Calculated properties

trigonal CuYP₂Se₆ [P-31c] / rev-vdW-DF2 / directional harmonic mean hole mass ⟨1/m_h*⟩⁻¹ 1.307 m_0
K2MnBr4 [I4/mmm] / GGA-PBEsol (remark: not the ground state) / directional harmonic mean hole mass ⟨1/m_h*⟩⁻¹ 0.455 m_0 / G_Hill 8.11 GPa / Hill-averaged Young's modulus 21.45 GPa / elastic tensor component C11 37.57 GPa / elastic tensor component C12 8.87 GPa / elastic tensor component C13 12.98 GPa
Ge2H6O2S [Cmcm], -2.25% uniaxial strain along [010] / rVV10 (remark: doubtful) / directional harmonic mean hole mass ⟨1/m_h*⟩⁻¹ 1.184 m_0
Cs2AgBiCl6 double perovskite [Fm-3m], -2.25% biaxial strain in the (001) plane, other dimensions held / SCAN+rVV10 / directional harmonic mean hole mass ⟨1/m_h*⟩⁻¹ 0.400 m_0
tetragonal GaAl₄P₅ [I-4], fixed Al₄GaAs₅ cell / vdW-DF3-opt1 / directional harmonic mean hole mass ⟨1/m_h*⟩⁻¹ 0.274 m_0
monoclinic C₆H₇N₃O₃ [P2₁/c], +1.6% (001) biaxial strain, out-of-plane dimension fixed / r²SCAN (remark: doubtful) / directional harmonic mean hole mass ⟨1/m_h*⟩⁻¹ 5.875 m_0
monoclinic C₁₁H₇N [P2₁], biaxially strained by +2.25% in the (001) plane / DFT-LDA / directional harmonic mean hole mass ⟨1/m_h*⟩⁻¹ 2.928 m_0
tetragonal AlScMgTe₄ [I-4], under uniaxial strain of +1% in the [110] direction, other dimensions fixed / HSE (remark: doubtful) / directional harmonic mean hole mass ⟨1/m_h*⟩⁻¹ 0.920 m_0
trigonal CsGeSbI₆ [P-31m] / GGA-PBEsol / directional harmonic mean hole mass ⟨1/m_h*⟩⁻¹ 1.096 m_0 / configurational energy (P312 ordering taken as zero) 47.58 meV atom⁻¹
tetragonal LaSF (lanthanum fluoride sulfide) [P4/nmm], +1% (001) biaxial strain, out-of-plane dimension fixed / mBJ / directional harmonic mean hole mass ⟨1/m_h*⟩⁻¹ 1.343 m_0
triclinic C₃H₆N₈ [P-1] / r2SCAN+D4 (remark: doubtful) / directional harmonic mean hole mass ⟨1/m_h*⟩⁻¹ 2.804 m_0
trigonal Ga₃InP₄ [P3m1], biaxially strained by -2% in the (10-10) plane / r2SCAN+rVV10 / directional harmonic mean hole mass ⟨1/m_h*⟩⁻¹ 0.320 m_0 / strain energy per atom 10.26 meV atom⁻¹ / half-trace of the in-plane stress tensor (compression negative) -3.814 GPa
tetragonal Bi₂O₂Se (bismuth oxyselenide) [I4/mmm], [100] axis strained uniaxially by -1.5% / LAK / directional harmonic mean hole mass ⟨1/m_h*⟩⁻¹ 0.550 m_0 / strain energy per atom 1.806 meV atom⁻¹ / uniaxial normal stress (compression negative) -1.888 GPa [expt.: unstrained Bi2O2Se (I4/mmm): hole mass 2.41 m_e (single crystal, longitudinal, ARPES)]
tetragonal GaTlLi₂Se₄ [I-42m] / GGA-PBEsol / directional harmonic mean hole mass ⟨1/m_h*⟩⁻¹ 0.325 m_0
rhombohedral AuCa₂O₂Cl [R-3m], +2% (0001) biaxial strain, out-of-plane dimension fixed / GGA-PBEsol (remark: doubtful) / directional harmonic mean hole mass ⟨1/m_h*⟩⁻¹ 6.848 m_0
orthorhombic AlGaSe₃ [Cmc2₁] / rev-vdW-DF2 / directional harmonic mean hole mass ⟨1/m_h*⟩⁻¹ 0.632 m_0
monoclinic C₄Br₆ [C2/m] / r2SCAN+rVV10 / directional harmonic mean hole mass ⟨1/m_h*⟩⁻¹ 1.767 m_0
rhombohedral Al₄HgAs₄S [R3m], fixed HgGa₄As₄S cell / r²SCAN / directional harmonic mean hole mass ⟨1/m_h*⟩⁻¹ 0.267 m_0
orthorhombic PtGeS [Pca2₁] / GGA-PBEsol / directional harmonic mean hole mass ⟨1/m_h*⟩⁻¹ 0.372 m_0 / G_Hill 84.55 GPa / Hill-averaged Young's modulus 214.6 GPa / polycrystalline Poisson's ratio ν (Hill average) 0.269 / longitudinal sound velocity v_l (polycrystalline) 5.200 km s⁻¹
C10H12N2 [P21/c], at 1.5 GPa / PBEsol+D3(BJ) / directional harmonic mean hole mass ⟨1/m_h*⟩⁻¹ 1.624 m_0
tetragonal Cs₂GeCl₅Br [I4mm], [001] axis strained uniaxially by +1.5% / GGA-PBEsol / directional harmonic mean hole mass ⟨1/m_h*⟩⁻¹ 1.355 m_0 / strain energy per atom 0.040 meV atom⁻¹ / uniaxial normal stress (compression negative) 0.184 GPa
rhombohedral TaLaBa₂O₆ [R-3], pressurized to 6 GPa / rev-vdW-DF2 / directional harmonic mean hole mass ⟨1/m_h*⟩⁻¹ 1.471 m_0
triclinic CH₈N₄O₄Se [P-1] / vdW-DF2 (remark: doubtful) / directional harmonic mean hole mass ⟨1/m_h*⟩⁻¹ 4.575 m_0
rhombohedral CS₁₄ [R-3m], pressurized to 0.5 GPa / r2SCAN+rVV10 / directional harmonic mean hole mass ⟨1/m_h*⟩⁻¹ 2.556 m_0
MgCdSSe [R3m] / GGA-PBEsol / directional harmonic mean hole mass ⟨1/m_h*⟩⁻¹ 0.395 m_0
LiAgAlInS4 [I-4], +2.25% shear strain between [001] and [100] / HSE (remark: doubtful) / directional harmonic mean hole mass ⟨1/m_h*⟩⁻¹ 1.489 m_0
PbSiCl6 [Fm-3m] / GGA-PBEsol (remark: doubtful) / directional harmonic mean hole mass ⟨1/m_h*⟩⁻¹ 1.478 m_0
rhombohedral In₂LaCsCl₆ [R3] / GGA-PBEsol / directional harmonic mean hole mass ⟨1/m_h*⟩⁻¹ 1.288 m_0 / G_Hill 1.94 GPa / Hill-averaged Young's modulus 5.53 GPa / elastic tensor component C11 19.90 GPa / elastic tensor component C12 17.76 GPa
AgSbS16F6 [C2/c], at 1 GPa / r2SCAN+D3(BJ) (remark: doubtful) / directional harmonic mean hole mass ⟨1/m_h*⟩⁻¹ 2.695 m_0
rhombohedral Al₃Ga₂P₅ [R3m] / r²SCAN / directional harmonic mean hole mass ⟨1/m_h*⟩⁻¹ 0.299 m_0
monoclinic C₃H₈ClNO₄ [P2₁/c], pressurized to 1 GPa / r2SCAN+D3(BJ) (remark: doubtful) / directional harmonic mean hole mass ⟨1/m_h*⟩⁻¹ 4.500 m_0
orthorhombic ScHSSe [Cmc2₁] / rev-vdW-DF2 / directional harmonic mean hole mass ⟨1/m_h*⟩⁻¹ 0.481 m_0 / median energy of optical transitions 4.439 eV